Task: estimate the PBEsol+DMFT result for intermetallic Co$_4$PtNiAl$_2$ (space group Cmmm, no. 65).
Answer: largest screened d-shell local moment in the paramagnetic phase 0.610 Bohr magnetons, maximum instantaneous local moment of a d shell 1.522 Bohr magnetons and QP mass enhancement 1.926

Task: estimate the DFT-PBEsol result for SmIr3B (space group Pm-3m) (+1.5% biaxial strain in the (001) plane, other dimensions held).
Answer: mean nearest-neighbor separation 2.296 angstrom, d$_{min}$(B–first shell) 2.104 angstrom and maximum first-shell B–neighbour separation r$_{max}$ 2.136 angstrom

Q: What does SOGGA give for Na$_2$TaBiO$_6$ (sodium tantalum bismuth oxide) (space group R3, no. 146)?
A: The average electron effective mass is 0.50 mₑ.

In the lab, unstrained La4Ti3O12 (R-3) shows a band gap of 3.95 eV (powder, diffuse reflectance onset).
Q: What does GAM give for La4Ti3O12 (space group R-3) (+5.4% shear strain between [11-20] and [1-100])?
A: The calculated band-gap energy is 2.7 eV.

Q: What does DFT-HSE06 give for HfSnO4 (space group P4/nmm)?
A: The calculated smallest valence-to-conduction band gap at the same k-point is 2.809 eV.

Q: What does DFT-PBEsol give for neptunium mononitride (NpN) (space group P6$_3$/mmc, no. 194)?
A: The average volume per atom is 14 Å3/atom.

Q: What does DFT (LDA) give for intermetallic Mg$_2$YIn$_3$ (space group Cmmm, no. 65)?
A: The density of electronic states g(E) within roughly 0.2 eV on either side of the Fermi level is 0.418 states/eV per atom.

Q: What does DFT (LDA) give for PdPbI$_6$ (palladium lead iodide) (space group R$\bar{3}$m, no. 166) (biaxially strained by +1.5% in the (0001) plane)?
A: The calculated band-gap energy is 0.0 eV.